According to HSE06, NbAg2 [P6/mmm] has a volume of 17.1 A^3/atom. At the HSE06 level, MgLa2CoAg [P4/mmm] (remark: doubtful: it includes the strain energy of another functional's geometry) shows an enthalpy of formation of -0.03 eV/atom. According to WC, Co3Pt2 [P-3m1] (+0.75% biaxial strain in the (0001) plane) has an electronic density of states near the Fermi level (within about 0.2 eV) of 1.000 states/eV per atom, a DOS spin polarization near EF of -37.86 % and a largest local magnetic moment (spin contribution) of 1.872 μB. At the r²SCAN level, Ta3Ti5 [R32] (on the lattice of Ta3W5) shows an electronic density of states near the Fermi level (within about 0.2 eV) of 1.373 states/eV per atom. At the HSEsol level, Ta4Os2NiPdSn4 [I-4] shows a theoretical band gap of 0.84 eV. At the SevenNet-l3i5 (machine-learned potential) level, tetragonal LaVO4 [I41/amd] (-2% uniaxial strain along [100]) shows a strain-induced change in total energy of 2.925 meV per atom and a tension-positive uniaxial stress of -3.073 GPa. According to r²SCAN, NbRu2Zn [Fm-3m] (on the lattice of WRu2Zn) has an incompressibility of 273 GPa. As measured, Cr2B (I4/mcm) has a volume of 9.67 Å³/atom (diffraction). According to LDA, CuAl2-type Cr2B has a volume of 8.9 A^3/atom. According to SevenNet-0 (machine-learned potential), MgLa3S [Pmmm] (remark: doubtful: it relaxed to a cell whose proportions differ from the given one's by over 8%) has an enthalpy of formation of -0.72 eV/atom. At the PET-OMat-S (machine-learned potential) level, B3NP2 [P3m1] (remark: without LO-TO splitting) shows a highest phonon wavenumber at q = 0 (without LO–TO splitting) of 968 cm⁻¹. According to PBEsol, Sc2Rh4ZnGe [R-3m] has a C33 of 309.9 GPa, a C44 of 79.14 GPa, a νH of 0.302, an isotropic aggregate VP of 5.685 km s⁻¹, a polycrystalline shear wave velocity of 3.025 km s⁻¹ and a ΘD (elastic) of 412.9 K. Experimentally, unstrained C8H5ClN4 (P-1) has a volume of 11.48 Å³/atom (187 K, diffraction). At the rVV10 level, C8H5ClN4 [P-1] (-0.5% biaxial strain in the (001) plane) shows a volume of 10.9 A^3/atom.